DFT results

Sr3Al2Si2 [Immm, #71] / r2SCAN / formation energy: -0.49 eV atom⁻¹
L12 Pt3Y [Pm-3m] / PBEsol / formation energy: -0.99 eV atom⁻¹ [experiment: formation enthalpy = -347.6 kJ/mol, or -0.9007 eV/atom (direct synthesis calorimetry)]
Ag2AlGaTe4 [I-4, #82] / PBEsol / formation energy: -0.26 eV atom⁻¹
NbTiMo2 [Fm-3m] / PBEsol / formation energy: -0.10 eV atom⁻¹
Ca2Pb (dicalcium plumbide) [Fm-3m, #225] / LDA / formation energy: -0.62 eV atom⁻¹ [experiment: Ca2Pb (Pnma): formation enthalpy = -215.6 kJ/mol]
ZrTaC2 [P4/mmm, #123] / PBEsol / formation energy: -0.82 eV atom⁻¹
RuIrAgMo [P3m1, #156] / LDA / formation energy: 0.16 eV atom⁻¹
MgCd3O4 [Pm-3m, #221] / r2SCAN (remark: doubtful: it includes the strain energy of another functional's geometry) / formation energy: -1.60 eV atom⁻¹